hexagonal K$_{2}$O (P6$_{3}$/mmc) / HSE06+D3 / calculated minimum direct band gap 4.30 eV / density ρ 2.93 g/cm3; vs lab value: K2O (Fm-3m): density 2.3 g/cm³ (298 K)
cubic Li$_{3}$TaS$_{4}$ (P$\bar{4}$3m) / HSE06 / calculated minimum direct band gap 4.49 eV
monoclinic CuBO$_{2}$ (Cc) / HSE06 / calculated minimum direct band gap 3.31 eV / density ρ 3.44 g/cm3 / formation energy with respect to competing phases 110 meV per atom
orthorhombic PO$_{2}$ (Fdd2) / HSE06 / calculated minimum direct band gap 4.75 eV / density ρ 2.16 g/cm3 / formation energy with respect to competing phases 81 meV per atom; vs lab value: P2O4 (phase not stated): density 2.54 g/cm³ (molecular formula P4O8)
rhombohedral K$_{3}$SbSe$_{3}$S (R3c) / HSE06 / calculated minimum direct band gap 2.57 eV
Rb2InAlF6 (Fm-3m) / HSE06 / calculated minimum direct band gap 5.27 eV
tetragonal Ra$_{2}$PbO$_{4}$ (I4/mmm) / HSE06 / calculated minimum direct band gap 3.00 eV / density ρ 9.27 g/cm3 / formation energy with respect to competing phases -36 meV per atom
monoclinic NiGeS (Cc) / HSE06 / calculated minimum direct band gap 1.83 eV
CsAgCl2 (P4/nmm) / HSE06 / calculated minimum direct band gap 4.04 eV
cubic ZnIn$_{2}$Se$_{4}$ (Fd$\bar{3}$m) / r2SCAN+rVV10 / calculated minimum direct band gap 0.93 eV; vs lab value: ZnIn2Se4 (alloy, I-42m): smallest direct gap 1.82 eV
Na7(HPO4)2(PO4) (Pmn21) / HSE06 / calculated minimum direct band gap 5.56 eV
NaIn(CO3)2 (C2/c) / HSE06 / calculated minimum direct band gap 5.94 eV / density ρ 3.65 g/cm3 / formation energy with respect to competing phases 22 meV per atom